DFT results

La4Ti3O12 in R-3, -2.25% biaxial strain in the (0001) plane | CHGNet 0.3.0+D3(BJ) (machine-learned potential) | average volume per atom: 11.9 Å^3/atom [measured: unstrained La4Ti3O12 (R-3): volume 12.33 Å³/atom (diffraction)]
TaNbN<sub>2</sub> in #8, (010)-plane biaxial strain: -2% | PET-OMat-S (machine-learned potential) | average volume per atom: 13.0 Å^3/atom